DFT (LDA) predicts that Rh$_3$Ni$_3$Ru$_2$Al$_8$ [P4/mmm] (+0.5% biaxial strain parallel to (001)) has a density of states within about 0.4 eV of the Fermi level of 0.350 states/eV per atom.

DFT (r2SCAN) predicts that Co6Al5Si [Cmmm] has a density of states within about 0.4 eV of the Fermi level of 0.390 states/eV per atom, a spin polarisation near the Fermi level of 54.08 % and a largest spin moment on one atom of 0.475 μB.

HLE17 predicts that Sb$_3$Ga$_3$N$_5$As [P3m1] has a density of states within about 0.4 eV of the Fermi level of 0.231 states/eV per atom.

DFT-PBEsol predicts that selenospinel CuRh$_2$Se$_4$ (-0.75% biaxial strain parallel to (100)) has a density of states within about 0.4 eV of the Fermi level of 0.440 states/eV per atom, an energy relative to the unstrained cell of 0.668 meV/atom and a mean in-plane stress, positive in tension of -0.775 GPa.

DFT-PBEsol predicts that Zr$_3$Bi$_2$Sn [Cmcm] has a density of states within about 0.4 eV of the Fermi level of 0.842 states/eV per atom, a shear modulus (Hill average) of 42.87 GPa, a Young's modulus (Hill average) of 111.6 GPa, a Poisson's ratio (Hill average) of 0.301, a longitudinal speed of sound in a polycrystal of 4.028 km/s and a transverse speed of sound in a polycrystal of 2.147 km/s.

optB86b-vdW gives monoclinic Nb6C5 [C2/m] a density of states within about 0.4 eV of the Fermi level of 0.350 states/eV per atom.

r2SCAN+D3(BJ) predicts that ordered NbZrSe$_{3.5}$Te$_{0.5}$ [Pm] has a density of states within about 0.4 eV of the Fermi level of 0.461 states/eV per atom.

HISS gives Mg$_3$Y$_2$Lu$_2$Co$_2$ [C2/m] (ordered C2/m structure with 75% unlike-atom pairs) a density of states within about 0.4 eV of the Fermi level of 0.553 states/eV per atom.

DFT-PBEsol predicts that BiV$_2$F$_9$ [P321] has a density of states within about 0.4 eV of the Fermi level of 0.456 states/eV per atom, a spin polarisation near the Fermi level of 100 % and a largest spin moment on one atom of 1.859 μB.

DFT-PBEsol predicts that NiAgCu12Ge2 [Imm2] (-3.6% biaxial strain in the (001) plane, other dimensions held) has a density of states within about 0.4 eV of the Fermi level of 0.319 states/eV per atom, an energy relative to the unstrained cell of 40.01 meV/atom and a mean in-plane stress, positive in tension of -15.78 GPa.

rVV10 predicts that NiIn5 [I4/mcm] (+1.5% biaxial strain in the (001) plane) has a density of states within about 0.4 eV of the Fermi level of 0.364 states/eV per atom.

DFT (r2SCAN) gives CeAs$_5$ [P2$_1$/m] a density of states within about 0.4 eV of the Fermi level of 0.659 states/eV per atom, a spin polarisation near the Fermi level of 66.37 % and a largest spin moment on one atom of 0.823 μB.

DFT (r2SCAN) gives dichromium triselenide (Cr$_2$Se$_3$) [P-31c] (+3% equibiaxial strain in (0001), other strain components zero) a density of states within about 0.4 eV of the Fermi level of 0.169 states/eV per atom, a spin polarisation near the Fermi level of 86.01 %, a largest spin moment on one atom of 3.291 μB, an energy relative to the unstrained cell of 16.97 meV/atom and a mean in-plane stress, positive in tension of 4.228 GPa. In experiments on unstrained Cr2Se3 (R-3), the ordered moment is 2.6 μB (for Cr, 6.5 K, quoted from the magnetic structure study of Adachi et al.).

DFT-PBEsol gives Ni$_3$Ag$_6$InSb [Cm] (under uniaxial strain of -1% in the [010] direction) a density of states within about 0.4 eV of the Fermi level of 0.516 states/eV per atom, an energy relative to the unstrained cell of 0.065 meV/atom and a uniaxial stress, positive in tension of -0.315 GPa.

r2SCAN+SOC predicts that ordered Hf$_{0.6}$Ti$_{0.4}$SSe [Cm] (-3% equibiaxial strain in (010), other strain components zero) has a density of states within about 0.4 eV of the Fermi level of 0.188 states/eV per atom.

hybrid DFT (HSE06) predicts that MnFe$_4$Pt$_3$ [Pm] (+1% biaxial strain parallel to (001)) has a density of states within about 0.4 eV of the Fermi level of 0.330 states/eV per atom and a largest spin moment on one atom of 4.008 μB.